Calculated properties

[LAK] tetragonal BrCa3Cl2P in P4/mmm: formation energy = -2.26 eV/atom
[PBEsol] tetragonal Al3In2LiS4Se4 in P-4: formation energy = -0.83 eV/atom
[LDA] triclinic As2Ba3Hf3P4 in P-1 (remark: doubtful: it includes the strain energy of another functional's geometry): formation energy = -1.12 eV/atom
[r2SCAN] monoclinic manganese gold oxide (MnAuO3) in P2_1/m (remark: not the ground state): formation energy = -1.10 eV/atom
[r²SCAN-L] tetragonal strontium ruthenium germanide (SrRu2Ge2) in I4/mmm (remark: doubtful: it includes the strain energy of another functional's geometry): formation energy = -0.50 eV/atom
[BEEF-vdW] monoclinic Al4Ca2LaSi4Y in C2/m (remark: doubtful: it includes the strain energy of another functional's geometry): formation energy = -0.45 eV/atom
[LDA] ZnTiF6 in R-3 (remark: doubtful: it includes the strain energy of another functional's geometry): formation energy = -3.17 eV/atom
[r²SCAN+rVV10] tetragonal hafnium selenide (Hf3Se2) in I4/mmm, two-dimensional crystal, 1L nanosheet (remark: doubtful: it includes the strain energy of another functional's geometry): formation energy = -1.01 eV/atom
[OFR2] trigonal calcium tin oxide (Ca6Sn2O) in P-3m1 (remark: doubtful: it includes the strain energy of another functional's geometry): formation energy = -1.12 eV/atom
[BEEF-vdW] monoclinic MgRh2SiSnY in C2/m (remark: doubtful: it includes the strain energy of another functional's geometry): formation energy = -0.75 eV/atom
[TPSS] monoclinic calcium magnesium niobium nitride (CaMgNbN3) in C2: formation energy = -1.08 eV/atom
[r2SCAN] rhombohedral Mg2S4TeZn3 in R3m: formation energy = -1.06 eV/atom
[LDA] monoclinic Se2Si in P2_1/c (remark: doubtful: it includes the strain energy of another functional's geometry): formation energy = -0.38 eV/atom [experiment: Se2Si (phase not stated): formation enthalpy -177.6 kJ/mol, or -0.6136 eV/atom (single crystal, 298.15 K, fluorine combustion calorimetry)]
[r2SCAN] In3WO3F3 in R3: formation energy = -1.95 eV/atom
[PBEsol] monoclinic Y6MgZn3Ga2 intermetallic in Cm: formation energy = -0.42 eV/atom
[rVV10] PdTaF6 in C2/m: formation energy = -2.60 eV/atom
[PET-OMat-S (machine-learned potential)] orthorhombic LaNNi2Sb in Cmcm: formation energy = -0.67 eV/atom
[PBEsol] monoclinic As3Ba2Ge2P in C2: formation energy = -0.57 eV/atom
[SCAN] rhombohedral scandium titanium vanadium oxide (Sc2TiVO6) in R3 (remark: not the ground state; doubtful: it includes the strain energy of another functional's geometry): formation energy = -3.47 eV/atom
[HSE06] Y2Mn2ReNiSi4 in I-4: formation energy = -0.65 eV/atom
[optB88-vdW] tetragonal Sc4WRu5 intermetallic in P4/mmm (remark: doubtful: it includes the strain energy of another functional's geometry): formation energy = -0.53 eV/atom
[PBEsol] trigonal H4Mg4P3Ra4Sb in P3m1: formation energy = -0.72 eV/atom
[TM] La2CuO4 in Cmce (remark: doubtful: it includes the strain energy of another functional's geometry): formation energy = -2.71 eV/atom
[WC] tetragonal cadmium beryllium telluride (CdBe3Te4) in I-42m (remark: doubtful: it includes the strain energy of another functional's geometry): formation energy = -0.34 eV/atom
[r2SCAN] monoclinic Al4As3GaP2 in Cm: formation energy = -0.63 eV/atom
[LDA] orthorhombic CSi6Sn in I2_12_12_1 (remark: doubtful: it includes the strain energy of another functional's geometry): formation energy = 0.19 eV/atom
[r2SCAN] Ti2RhSi2 in C2/m: formation energy = -0.88 eV/atom
[r2SCAN] monoclinic Al2GaInS4Se2 in Cm (remark: doubtful: it includes the strain energy of another functional's geometry): formation energy = -0.93 eV/atom
[PBEsol] tetragonal yttrium cobalt silicide (YCo2Si2) in I4/mmm: formation energy = -0.90 eV/atom
[PBEsol] MoGeSi in P4/mmm: formation energy = -0.41 eV/atom
[MACE-MPA-0 (machine-learned potential)] rhombohedral PtCu3 intermetallic in R-3m: formation energy = -0.07 eV/atom [experiment: PtCu3 (Pm-3m): formation enthalpy -43.19 kJ/mol, or -0.1119 eV/atom (powder, direct synthesis calorimetry)]
[LDA] tetragonal TiNi5Cu2 intermetallic in I4/mmm (remark: doubtful: it includes the strain energy of another functional's geometry): formation energy = -0.23 eV/atom